Computed values

With GW (G0W0@PBE), we obtain for NaGaAsH (space group P3m1) a theoretical smallest direct gap of 2.015 eV.
With mTASK, we obtain for PbCd3S4 (space group Cm) (+2% (100) biaxial strain) a theoretical smallest direct gap of 3.303 eV.
With PBEsol, we obtain for Ga4PAs2Sb (space group P-42m) (on the lattice of Al4PAs2Sb) (remark: doubtful: the gap is so narrow that the bands may be crossed or inverted) a theoretical smallest direct gap of 0.050 eV.
With HSE06, we obtain for In3Al4P4As3 (space group R3m) a theoretical smallest direct gap of 1.701 eV.
With revTPSS, we obtain for AgAlSe2 (space group P3m1) a theoretical smallest direct gap of 1.186 eV. As measured, AgAlSe2 (chalcopyrite, I-42d) has a band gap of 2.55 eV.
Calculations on ordered ZnSn0.75Ge0.25N2 (space group P1) (under 15 GPa pressure) with PBEsol+D3 yield a theoretical smallest direct gap of 0.856 eV.
Calculations on CsSrP (space group P4/nmm) with HSE06 yield a theoretical smallest direct gap of 1.988 eV.
With optB86b-vdW, we obtain for CsYCdI6 (space group P312) (remark: doubtful: it relaxed to a cell whose proportions differ from the given one's by over 8%) a theoretical smallest direct gap of 2.294 eV.
With HSE06, we obtain for BeCdZn2S4 (space group R3m) (+1.5% (0001) biaxial strain) a theoretical smallest direct gap of 2.928 eV.
With WC, we obtain for Ba2BeN2 (space group I4/mmm) a theoretical smallest direct gap of 0.849 eV.
With r2SCAN, we obtain for K2CuIrH6 (space group P-3m1) (+1% biaxial strain in the (0001) plane, other dimensions held) a theoretical smallest direct gap of 2.015 eV.
With LC-ωPBE, we obtain for MgZrN2 (space group R-3m) (+1% (0001) biaxial strain) a theoretical smallest direct gap of 8.214 eV.
With HSE06, we obtain for ordered In0.5Al0.5P0.5As0.5 (space group P-4m2) (in the unit cell of InAlPSb) a theoretical smallest direct gap of 1.107 eV.
With LDA, we obtain for Li2LaAlO4 (space group I-42m) (+2.4% biaxial strain in the (110) plane, other dimensions held) a theoretical smallest direct gap of 4.766 eV.
With PBEsol, we obtain for hexagonal Al4SiC4 (+1% strain applied along the [1-100] axis) a theoretical smallest direct gap of 1.660 eV. Experiment gives unstrained Al4SiC4 (hexagonal wurtzite-type Al4SiC4, P63mc) a smallest direct gap of 3.2 eV (phase modulated spectroscopic ellipsometry).
With PBEsol, we obtain for K2LiScI2Br4 (space group I4/m) (+1.5% (110) biaxial strain) a theoretical smallest direct gap of 2.871 eV.